First-principles data

Q: What does DFT-PBEsol give for Li (space group Fm-3m)?
A: The mean atomic volume is 20.0 Å³/atom.
As measured, it has a volume of 21.35 Å³/atom (diffraction).

Q: What does MACE-MPA-0 (machine-learned potential) give for tetragonal YNi2B2C (space group #139) (under biaxial strain of -2% in the (001) plane)?
A: The mean atomic volume is 10.6 Å³/atom.

Task: estimate the DFT (LDA) result for Heusler HfNi2Al (space group Fm-3m).
Answer: mean atomic volume 13.1 Å³/atom

Q: What does PET-OMAD-S (machine-learned potential) give for YGa2 (space group P6/mmm) (-1.5% biaxial strain in the (11-20) plane)?
A: The mean atomic volume is 19.7 Å³/atom.
In the lab, unstrained YGa2 (P6/mmm) shows a volume of 21.10 Å³/atom (diffraction).

Q: What does DFT-PBEsol give for cubic LiBaF3 (space group #221) (pressure: 2 GPa)?
A: The mean atomic volume is 12.1 Å³/atom.

Task: estimate the DFT-PBE result for hexagonal TiB2.
Answer: mean atomic volume 8.6 Å³/atom
Experiment gives it a volume of 8.55 Å³/atom (diffraction).

Task: estimate the TPSS result for antiperovskite La3InN (space group Pm-3m).
Answer: mean atomic volume 26.8 Å³/atom
As measured, it has a volume of 26.96 Å³/atom (diffraction).

Task: estimate the DFT-PBE result for rock-salt NaCl (space group Fm-3m).
Answer: mean atomic volume 23.1 Å³/atom
In experiments on it, the volume is 22.42 Å³/atom (295 K, diffraction).

Q: What does PET-OMat-S (machine-learned potential) give for Lu (space group P63/mmc)?
A: The mean atomic volume is 29.5 Å³/atom.
Experiment gives it a volume of 29.50 Å³/atom (diffraction).

Task: estimate the DFT-r2SCAN result for rhombohedral HfTiC (space group #160).
Answer: mean atomic volume 14.7 Å³/atom

Task: estimate the PW91 result for CaC2-type YC2 (uniaxially strained by -2% along [001]).
Answer: mean atomic volume 13.7 Å³/atom
Experiment gives unstrained YC2 (I4/mmm) a volume of 13.95 Å³/atom (diffraction).

Task: estimate the DFT-PBEsol result for Zn2STe (space group P-4m2).
Answer: mean atomic volume 23.3 Å³/atom

Task: estimate the MACE-MPA-0 (machine-learned potential) result for tetragonal BaMg4 (space group #139).
Answer: mean atomic volume 32.1 Å³/atom

Q: What does DFT (LDA) give for half-Heusler ScPtSb?
A: The mean atomic volume is 20.4 Å³/atom.

Q: What does DFT-PBEsol give for cubic Ta3TiC4 (space group #221)?
A: The mean atomic volume is 10.7 Å³/atom.

Task: estimate the DFT-PBEsol result for WC-type NbN (space group #187) (pressure: 1.5 GPa).
Answer: mean atomic volume 10.6 Å³/atom
In experiments on NbN (P-6m2) at ambient pressure, the volume is 10.44 Å³/atom (diffraction).